First-principles data

| Compound | Symmetry | System | experiment | Theory | Remark | Result |
|---|---|---|---|---|---|---|
| rhombohedral RaB<sub>2</sub>H<sub>6</sub> | #160 | - | - | DFT (r2SCAN) | - | m<sub>e</sub>* 0.89 mₑ |
| orthorhombic Sc<sub>2</sub>InN<sub>3</sub> | #71 | uniaxial [100] strain of +1% | - | DFT (PBEsol) | - | strain-induced change in total energy 1.190 meV atom⁻¹; applied uniaxial stress (σ > 0 for tension) 3.454 GPa |
| MoPtNi2 | I4/mmm | - | - | TM | - | average DOS within approximately ±0.2 eV of the Fermi level 0.803 states/eV per atom; average electron speed at the Fermi level 3.427 10⁵ m/s |
| tetragonal CaRhMnSi<sub>2</sub> | #119 | - | - | DFT (r2SCAN) | - | lowest zone-center optical phonon frequency (negative if imaginary) 176.3 cm⁻¹ |
| cubic CrFe<sub>4</sub>Pd | #216 | - | - | r²SCAN+rVV10 | - | average DOS within approximately ±0.2 eV of the Fermi level 0.703 states/eV per atom; spin polarization around the Fermi energy -28.96 %; maximum site-projected spin moment 3.422 μ_B |
| trigonal Ag<sub>2</sub>CuAl<sub>9</sub> | #164 | - | - | EAM (force field) | - | elastic modulus C<sub>44</sub> 29.75 GPa; Voigt-Reuss-Hill Poisson ratio ν<sub>VRH</sub> 0.355; longitudinal wave speed c<sub>L</sub> in a polycrystal 5.722 km s⁻¹; aggregate shear-wave velocity V<sub>S</sub> 2.712 km s⁻¹; θ<sub>D</sub> from elastic constants 358.2 K |
| monoclinic Y<sub>3</sub>Lu<sub>5</sub>O<sub>4</sub> | #5 | - | - | DFT (PBEsol) | - | compression modulus 98 GPa |
| orthorhombic Mg<sub>2</sub>PdGa<sub>3</sub> | #25 | - | - | rMS-RPBEl | doubtful: it includes the strain energy of another functional's geometry | enthalpy of formation -0.38 eV atom⁻¹ |
| Zn3STe2 | P3m1 | - | - | Stillinger-Weber (force field) | - | lowest zone-center optical phonon frequency (negative if imaginary) 55.42 cm⁻¹ |
| Fr2ZnH4 | I4/mmm | - | - | DFT (r2SCAN) | - | enthalpy of formation -0.12 eV atom⁻¹ |
| orthorhombic Bi<sub>2</sub>SiO<sub>5</sub> | #36 | (100) plane strained biaxially by -0.5% | - | DFT (PBEsol) | without LO-TO splitting | highest Γ-point phonon frequency 1008 cm⁻¹ |
| orthorhombic CaFeOS | #36 | - | CaFeOS (P63mc): volume 17.29 Å³/atom (293 K, diffraction) | hybrid DFT (HSE06) | - | cell volume per atom 17.5 Å³ per atom |
| trigonal Hf<sub>2</sub>PtS<sub>6</sub> | #164 | uniaxial [11-20] strain of -2% | - | r²SCAN+D3(BJ) | - | cell volume per atom 20.9 Å³ per atom |
| In4NSb3 | Pmm2 | - | - | GAM | - | cell volume per atom 32.0 Å³ per atom |
| MgCdS2 | R3m | - | - | hybrid DFT (HSE06) | - | calculated E<sub>g</sub> 2.97 eV |
| orthorhombic ordered In<sub>0.2</sub>Ga<sub>0.8</sub>As | #44 | - | - | PET-OMat-S (machine-learned potential) | - | compression modulus 57 GPa |
| tetragonal ordered Ga<sub>0.8</sub>Al<sub>0.2</sub>N | #82 | - | - | PET-OMAD-S (machine-learned potential) | - | lowest zone-center optical phonon frequency (negative if imaginary) 186.7 cm⁻¹; average κ<sub>L</sub> at room temperature 92.87 W/m-K; κ<sub>ph</sub>(300 K) perpendicular to the c axis 93.91 W/m-K; κ<sub>L</sub>,c(300 K) 90.81 W/m-K; directionally averaged lattice thermal conductivity at room temperature without isotope scattering 99.24 W/m-K |
| rhombohedral CaNiSi<sub>2</sub> | #166 | - | - | DFT (PBEsol) | - | enthalpy of formation -0.63 eV atom⁻¹ |
| HfPd3Au2 | Cmmm | - | - | HSE12 | - | lowest zone-center optical phonon frequency (negative if imaginary) 84.10 cm⁻¹ |
| MgTa2O6 | P42/mnm | -1.6% uniaxial strain along [110] | unstrained MgTa2O6 (trirutile, P42/mnm): a = 4.713, c = 9.187 Å | hybrid DFT (HSE06) | - | unit-cell edge length a 4.683 Å; lattice constant c 9.234 Å; mass density 7.908 g cm⁻³; mean nearest-neighbor separation 1.984 Å; minimum first-shell coordination distance d<sub>min</sub> of Mg 2.036 Å; longest center-to-vertex distance in the Mg coordination polyhedron 2.120 Å |
| tetragonal HfAl<sub>2</sub>Si | #139 | - | - | DFT (PBEsol) | - | cell volume per atom 16.1 Å³ per atom |
| V3In | Pm-3n | - | - | MACE-MPA-0 (machine-learned potential) | doubtful: the cell is unstable against strain in DFT | Hill shear modulus 31.74 GPa; Young's modulus (Voigt–Reuss–Hill average) 88.95 GPa; elastic modulus C<sub>11</sub> 187.4 GPa; elastic modulus C<sub>12</sub> 131.4 GPa; elastic modulus C<sub>44</sub> 34.51 GPa; Voigt-Reuss-Hill Poisson ratio ν<sub>VRH</sub> 0.401 |
| Mg2BiSbO6 | R-3 | - | - | HISS | - | calculated E<sub>g</sub> 4.51 eV |
| tetragonal Ta<sub>2</sub>CrIr | #123 | - | - | DFT (r2SCAN) | - | average DOS within approximately ±0.2 eV of the Fermi level 0.656 states/eV per atom; average electron speed at the Fermi level 3.951 10⁵ m/s |
| cubic AgSnSb | #216 | uniaxial [001] strain of +2.25% | - | HISS+SOC | - | cell volume per atom 26.3 Å³ per atom |
| SrInAgSe3 | Cmcm | - | - | DFT (PBEsol) | without LO-TO splitting | highest Γ-point phonon frequency 181 cm⁻¹ |
| cubic NaSrAs | #216 | keeping the NaSrP lattice | - | hybrid DFT (HSE06) | - | calculated direct gap E<sub>g</sub>,dir 2.440 eV |
| tetragonal Ga<sub>2</sub>Al<sub>4</sub>P<sub>3</sub>Bi<sub>3</sub> | #115 | - | - | DFT (r2SCAN) | - | calculated E<sub>g</sub> 0.25 eV |
| tetragonal Nb<sub>2</sub>Mn | #140 | - | - | DFT (PBEsol) | - | cell volume per atom 15.5 Å³ per atom |
| triclinic ScPtF<sub>6</sub> | #2 | - | - | PET-OMat-S (machine-learned potential) | without LO-TO splitting | highest Γ-point phonon frequency 596 cm⁻¹ |
| TbY2Si6 | R-3m | - | - | hybrid DFT (HSE06) | not the ground state | calculated E<sub>g</sub> 0.00 eV |
| tetragonal Ta<sub>7</sub>Pt | #139 | uniaxial [100] strain of -1% | - | DFT (PBEsol) | - | lowest zone-center optical phonon frequency (negative if imaginary) 103.9 cm⁻¹ |